DFT results

Formula & Space group & Case & Method & Remark & Highest optical phonon frequency at Γ [cm^-1] & experiment \\
\hline
AlB2-type YB2 & P6/mmm & +1.6% biaxial strain in the (0001) plane & PBEsol & without LO-TO splitting & 592 & - \\
In$_3$YN$_4$ & R-3m & - & r2SCAN & without LO-TO splitting & 587 & - \\
L1₂-ordered AgPt$_3$ & - & +1.5% equibiaxial strain in (110) & r2SCAN & without LO-TO splitting & 199 & - \\
Al$_2$NP & P3m1 & -1% equibiaxial strain in (11-20) & PET-OMAD-S (machine-learned potential) & without LO-TO splitting & 656 & - \\
Sr2ZrIrO6 & P4/mmm & - & SevenNet-0 (machine-learned potential) & without LO-TO splitting & 727 & - \\
γ-ZrH & P4$_2$/mmc & at a pressure of 6 GPa & PBE & without LO-TO splitting & 1383 & - \\
ZrBa$_2$S$_4$ & I4/mmm & - & PBEsol & without LO-TO splitting & 367 & - \\
PtSnSe$_4$ & - & two-dimensional crystal, uniaxial ΔL/L$_0$ = -1.2% along the in-plane direction orthogonal to a shortest lattice vector & PBE & without LO-TO splitting & 230 & - \\
Ti$_2$SnBa$_3$O$_9$ & Amm2 & - & MACE-MPA-0+D3(BJ) (machine-learned potential) & without LO-TO splitting & 701 & - \\
ordered Ge$_{0.75}$Si$_{0.25}$ & P3m1 & +1.2% equibiaxial strain in (0001) & PBEsol & without LO-TO splitting & 387 & - \\
Au2Zn & Fd-3m & - & PBEsol & without LO-TO splitting & 250 & - \\
EuGe2-type BaSi$_2$ & - & -4.5% equibiaxial strain in (0001) & r2SCAN & without LO-TO splitting & 474 & BaSi2 (orthorhombic, Pnma): highest zone-centre phonon = 486 cm⁻¹ (film, Raman microscopy) \\
AlScIn$_2$N$_4$ & Pm & constrained to the In$_2$GaAlN$_4$ lattice & PBEsol & without LO-TO splitting & 686 & - \\
InBNP & P-6m2 & - & PET-OMAD-S+D3(BJ) (machine-learned potential) & without LO-TO splitting & 761 & - \\
Ta$_2$O$_5$ & Pmmn & at a pressure of 3 GPa & PBE & without LO-TO splitting & 996 & - \\
In3AlP4 & P-43m & - & r2SCAN & without LO-TO splitting & 394 & - \\